{"formula": "WSSe", "sg": "No. 164", "xc": "PET-MAD-S 1.6+D3(BJ) (machine-learned potential)", "bulk modulus K [GPa]": 54}
{"formula": "titanium iridium nickel silicide Ti2IrNiSi4", "sg": "No. 6", "xc": "PET-OMat-S (machine-learned potential)", "bulk modulus K [GPa]": 156}
{"formula": "Al7P6As", "sg": "No. 8", "xc": "GFN1-xTB (tight binding)", "bulk modulus K [GPa]": 70}
{"formula": "wurtzite ZnS", "xc": "MACE-MPA-0 (machine-learned potential)", "bulk modulus K [GPa]": 68, "experiment": "bulk modulus = 76.4 GPa (single crystal)"}
{"formula": "Ge7Sn", "sg": "No. 156", "xc": "GGA-PBEsol", "bulk modulus K [GPa]": 62}
{"formula": "TaMoCSi", "sg": "No. 160", "xc": "PET-MAD-S 1.6 (machine-learned potential)", "bulk modulus K [GPa]": 210}
{"formula": "Pd-Ni compound PdNi7", "sg": "No. 12", "xc": "EAM (force field)", "bulk modulus K [GPa]": 175}
{"formula": "PdHfO3", "sg": "R-3", "xc": "PET-OMat-S (machine-learned potential)", "bulk modulus K [GPa]": 144}
{"formula": "spinel Sc2ZnO4", "xc": "MACE-MPA-0 (machine-learned potential)", "bulk modulus K [GPa]": 158}
{"formula": "GaAl2As3", "sg": "I-4m2", "xc": "PET-MAD-S 1.6 (machine-learned potential)", "bulk modulus K [GPa]": 67}
{"formula": "Sn5Ge5Si6", "sg": "No. 8", "xc": "PET-OMat-S (machine-learned potential)", "bulk modulus K [GPa]": 54}
{"formula": "zinc-blende LiBr", "xc": "PET-OMAD-S+D3(BJ) (machine-learned potential)", "bulk modulus K [GPa]": 23, "experiment": "LiBr (Fm-3m): bulk modulus = 24.3 GPa (isothermal, static compression)"}